Simulation summary

YAlN2 (space group #166)
functional: WC
mean atomic volume: 11.3 Å³/atom

TaRuIrCo (space group #47), +1.6% uniaxial deformation along [100]
functional: PET-OMat-S (machine-learned potential)
mean atomic volume: 14.1 Å³/atom

NbW2CN2 (space group #187), -2.4% equibiaxial strain in (0001)
functional: GGA-PBEsol
mean atomic volume: 9.9 Å³/atom

Cd3SeTe2 (space group #164)
functional: GGA-PBE
mean atomic volume: 27.2 Å³/atom

WAsBr (space group #187), under 1 GPa pressure
functional: rev-vdW-DF2
mean atomic volume: 19.5 Å³/atom

BeZnO2 (space group #156), -0.5% uniaxial deformation along [1-100]
functional: GGA-PBE
mean atomic volume: 9.6 Å³/atom

nantokite (CuCl)
functional: PW91
mean atomic volume: 19.9 Å³/atom
measured: volume = 19.90 Å³/atom (diffraction)

Pb2HfRuO6 (space group I4/m), -2.4% biaxial strain in the (110) plane
functional: CHGNet 0.3.0 (machine-learned potential)
mean atomic volume: 13.1 Å³/atom

FeCoPtNi (space group #47), -0.8% equibiaxial strain in (010)
functional: EAM (force field)
mean atomic volume: 11.7 Å³/atom

ordered Sn0.0625Ge0.0625Si0.875 (space group #38)
functional: SevenNet-0 (machine-learned potential)
mean atomic volume: 21.2 Å³/atom

In3AlP2As2 (space group #25)
functional: PET-OMAD-S (machine-learned potential)
mean atomic volume: 25.4 Å³/atom

alpha-MnTe (space group P63/mmc), -1.5% uniaxial strain along [0001]
functional: PET-OMat-S (machine-learned potential)
remark: doubtful: it relaxed to a cell whose proportions differ from the given one's by over 8%
mean atomic volume: 23.1 Å³/atom
measured: unstrained MnTe (P63/mmc): volume = 26.62 Å³/atom (diffraction)

Na2ScTe2F (space group #65)
functional: PW91
mean atomic volume: 25.8 Å³/atom

Hf2Ti2VSi3 (space group #6), +1.5% equibiaxial strain in (010)
functional: GGA-PBE
mean atomic volume: 16.8 Å³/atom

GeBiSbS4 (space group I-4m2)
functional: SevenNet-0 (machine-learned potential)
mean atomic volume: 24.6 Å³/atom

Na2PtO2 (space group #71), +1% uniaxial deformation along [001]
functional: r2SCAN meta-GGA
mean atomic volume: 13.6 Å³/atom
measured: unstrained Na2PtO2 (Immm): volume = 13.71 Å³/atom (diffraction)

Co3Ni2Si10 (space group #71), +2.4% uniaxial deformation along [100]
functional: GFN1-xTB (tight binding)
mean atomic volume: 14.2 Å³/atom

LaScAl2O6 (space group #123)
functional: GGA-PBE
mean atomic volume: 10.4 Å³/atom

MnV2O6 (space group C2/m), at 16 GPa
functional: GGA-PBE
mean atomic volume: 10.0 Å³/atom

Ti3Pt3GeSi2 (space group #189)
functional: MACE-MPA-0 (machine-learned potential)
mean atomic volume: 15.4 Å³/atom

Hf5CuSn3 (space group #193), +2.4% uniaxial deformation along [0001]
functional: PET-MAD-S 1.6 (machine-learned potential)
mean atomic volume: 20.6 Å³/atom

4H-SiC, under 10 GPa pressure
functional: vdW-DF
mean atomic volume: 10.3 Å³/atom
measured: SiC (R3m) at ambient pressure: volume = 10.33 Å³/atom (diffraction)

CdCo2O3 (space group #156), under 16 GPa pressure
functional: GGA-PBEsol
mean atomic volume: 11.2 Å³/atom

ZnSnN2 (space group #187)
functional: optB86b-vdW
mean atomic volume: 15.0 Å³/atom